According to HISS, MoAl2 (I4/mmm) has a volume of 15.1 Å3/atom. According to rev-vdW-DF2, alpha-nitrogen (Pa-3) (remark: doubtful: the pseudopotential, basis or grid may have caused an error) has an electron effective mass of 1.79 m₀. According to r2SCAN, La3Rh4Ge4 (Immm) (ε_biax = +3% in the (001) plane) has a unit-cell parameter a of 4.318 Å, a length of lattice vector b of 4.373 Å, a cell length c of 24.63 Å, a theoretical density of 7.991 g/cm^3, an average nearest-neighbor distance of 2.673 Å and a shortest Ge nearest-neighbour distance of 2.449 Å. Experiment gives La3Rh4Ge4 (Immm) a = 4.175, b = 4.241, c = 25.234 Å (X-ray diffraction, on the paper's own axes). Experiment gives unstrained La3Rh4Ge4 (U3Ni4Si4 type, Immm) a density of 8.32 g/cm³. According to PBEsol, stannite-type Cu2HgGeS4 (under uniaxial strain of -2% in the [100] direction) has an energy relative to the unstrained structure of 1.266 meV/atom and an applied uniaxial stress (σ > 0 for tension) of -0.939 GPa. At the GFN1-xTB (tight binding) level, InB3NP3 (Pm) (at p = 3 GPa) shows a calculated energy band gap of 0.00 eV. According to PBEsol, ZrTa3Si2C6 (P3m1) has an enthalpy of formation of 0.03 eV atom⁻¹. According to MACE-MPA-0 (machine-learned potential), CrCu5 (Cmmm) has a frequency of the lowest Γ-point optical mode (negative values denote imaginary frequencies) of 137.7 cm⁻¹. According to PET-OMat-S (machine-learned potential), HfTa3O6 (R-3) has a K_0 of 137 GPa. At the PBEsol level, Gd3S2F4 (I4/mmm) shows an enthalpy of formation of -3.28 eV atom⁻¹. At the PBEsol level, PdAg3 (P6_3/mmc) shows an enthalpy of formation of -0.04 eV atom⁻¹. At the rev-vdW-DF2 level, Mo3SSe5 (Cm) (ε_biax = +0.75% in the (001) plane) shows a hole effective mass m_h* harmonically averaged over directions of 0.961 m₀, an energy relative to the unstrained structure of 0.671 meV/atom and an average in-plane normal stress (+ tensile, − compressive) of 0.860 GPa. At the PBEsol level, Ge3SeTe2 (Pmmn) (ε_biax = -1% in the (100) plane) shows an energy relative to the unstrained structure of 1.942 meV/atom and an average in-plane normal stress (+ tensile, − compressive) of -1.150 GPa.